| Compound | Space group | Case | Functional | Result | measured |
|---|---|---|---|---|---|
| strontium aluminum niobate (Sr2AlNbO6) | #225 | geometry from r2SCAN plus rVV10 nonlocal correlation | r²SCAN | high-frequency dielectric constant ε∞ 4.24 | - |
| tetragonal BiOI | P4/nmm | on the r2SCAN+rVV10 structure | DD-r2SCANH with spin-orbit coupling | computed minimum direct band gap 2.29 eV | smallest direct gap = 1.94 eV (298 K, optical absorption) |
| rock-salt ytterbium monoselenide | - | - | BEEF-vdW | average volume per atom 26.4 Å3/atom | volume = 26.09 Å³/atom (diffraction) |
| cerium tetraboride (CeB4) | #127 | - | r2SCAN+rVV10 | formation energy per atom -0.67 eV atom⁻¹ | - |
| vacancy-ordered double perovskite Rb2TeBr6 | Fm-3m | - | r²SCAN | lattice parameter a 10.880 angstrom | a = 10.713 Å (X-ray diffraction) |
| Zr5Pb3 | P63/mcm | - | rev-vdW-DF2 | lattice parameter a 8.604 angstrom; c lattice constant 5.835 angstrom | a = 8.529, c = 5.852 Å (diffraction) |
| SbSBr | Pnma | - | HSE06, corrected for spin-orbit coupling | formation energy per atom -0.45 eV atom⁻¹ | - |
| D022 TaPd3 | - | - | LAK | average volume per atom 16.0 Å3/atom | volume = 15.01 Å³/atom (diffraction) |